Simulation summary

According to HSE06, orthorhombic RaBaCe2As4 (space group Imma) has a calculated minimum vertical gap between the valence and conduction bands of 0.94 eV.
At the HSE06+D3 level, tetragonal AgGa2P5 (space group I-42m) shows a calculated minimum vertical gap between the valence and conduction bands of 1.62 eV, a calculated band gap in the presence of spin-orbit coupling of 1.62 eV, a mass per unit volume of 4.37 g/cm3 and an energy relative to the most stable decomposition products of 87 meV atom⁻¹.
At the HSE06+D3 level, tetragonal AuBTe2 (space group I-42d) shows a calculated minimum vertical gap between the valence and conduction bands of 1.58 eV, a calculated band gap in the presence of spin-orbit coupling of 1.36 eV, a mass per unit volume of 8.50 g/cm3 and an energy relative to the most stable decomposition products of 234 meV atom⁻¹.
According to HSE06, tetragonal barium trisulfide (BaS3) (space group P-421m) has a calculated minimum vertical gap between the valence and conduction bands of 2.47 eV and a calculated band gap in the presence of spin-orbit coupling of 2.45 eV. As measured, BaS3 (P-421m) has an optical gap of 2.6 eV (give or take 0.1, at room temperature, from a Tauc plot of transmittance, on a polycrystalline film) and a band gap of 2.6 eV (film, 295 K, optical transmission).
At the HSE06 level, Y2Mo4O15 (space group P21/c) shows a calculated minimum vertical gap between the valence and conduction bands of 4.86 eV.
At the HSE06 level, rhombohedral HfSnO3 (space group R-3) shows a calculated minimum vertical gap between the valence and conduction bands of 4.11 eV.
At the r²SCAN+U level, trigonal Mg6Ni5O12 (space group P31) shows a calculated minimum vertical gap between the valence and conduction bands of 0.57 eV.
According to HSE06, triclinic NH4K3Na3Tl3Be4InAlF22 (space group P1) has a calculated minimum vertical gap between the valence and conduction bands of 5.56 eV.
At the r²SCANh level, tetragonal KLiSn2Te3 (space group P4/nmm) shows a calculated minimum vertical gap between the valence and conduction bands of 0.88 eV, a mass per unit volume of 4.81 g/cm3 and an energy relative to the most stable decomposition products of 56 meV atom⁻¹.
According to HSE06, orthorhombic Cu8GeTeS5 (space group Pmn21) has a calculated minimum vertical gap between the valence and conduction bands of 1.52 eV.
At the HSE06 level, tetragonal BaRu2H6 (space group P41212) shows a calculated minimum vertical gap between the valence and conduction bands of 1.95 eV.
According to HSE06, tetragonal Sr4Sb2Te (space group I-42d) has a calculated minimum vertical gap between the valence and conduction bands of 2.00 eV.